First-principles data

Compound	Space group	System	Method	Remark	Result	experimental value
trigonal Sn₂VHfS₈	P3m1, No. 156	-	MVS	-	total magnetic moment per atom 0.08 μB/atom	-
chalcopyrite GaCuS₂	I4̄2d, No. 122	-	DFT (LDA)	-	cell volume per atom 18.0 A^3/atom	volume = 18.75 Å³/atom (diffraction)
trigonal NbZrI₆	P3̄1m, No. 162	-	r2SCAN+D3(BJ)	doubtful: a missing or small moment may come from starting with too little spin, or none	formation energy from the elements -1.09 eV/atom	-
LaMnNP	P4/nmm	no spin	optB88-vdW	doubtful: it includes the strain energy of another functional's geometry	energy referenced to the solution from a ferromagnetic initial guess 54.07 meV per Mn atom	-
orthorhombic ordered K₀.₅Na₀.₅NbO₃	Pmm2, No. 25	-	SCAN	-	formation energy from the elements -2.69 eV/atom	-
tetragonal Be₄RbAs₃	P4/mmm, No. 123	-	BEEF-vdW	-	frequency of the lowest Γ-point optical mode (negative values denote imaginary frequencies) 58.32 cm⁻¹	-
α-PbO2-type GeO₂	-	-	DFT-HSE06	-	Debye temperature Θ_D from the average sound velocity 768.7 K	GeO2 (amorphous): Debye temperature = 309 K (low-temperature limit)
orthorhombic Al₄NiCo₅WTi	Pmmm, No. 47	-	MACE-MPA-0 (machine-learned potential)	-	bulk modulus K 199 GPa	-
tetragonal AlCo₂Ta₂	P4/mbm, No. 127	+3% biaxial strain parallel to (001)	DFT-r2SCAN	-	cell volume per atom 14.6 A^3/atom	-
orthorhombic Al₄Ni₂IrCu	Pmm2, No. 25	-	DFT-PBEsol	-	N(E) within ~0.2 eV of E_F 0.288 states/eV per atom	-
hexagonal BiIn	P6̄m2, No. 187	uniaxially strained by -1% along [0001]	DFT-HSE06	doubtful	E(ε) − E(0) 1.013 meV per atom	-
orthorhombic B₄N₂PAs	Pmm2, No. 25	-	HSE06+D3(BJ)	-	calculated energy band gap 0.76 eV	-